First-principles data

crystal & space group & system & method & result & lab value \\
\hline
In1 Na1 Se2 & R-3m, #166 & - & r2SCAN & volume 24.1 Å³ per atom & volume 23.79 Å³/atom (diffraction) \\
Be1 Cd1 Te2 & Cm, #8 & electrons & r2SCAN + spin-orbit coupling & Seebeck coefficient at 900 K (doping 1e+18 per cm³) -690 μV/K; Seebeck coefficient at 900 K (doping 1e+19 per cm³) -492 μV/K; Seebeck coefficient at 900 K (doping 1e+20 per cm³) -299 μV/K; Seebeck coefficient at 900 K (doping 1e+21 per cm³) -133 μV/K & - \\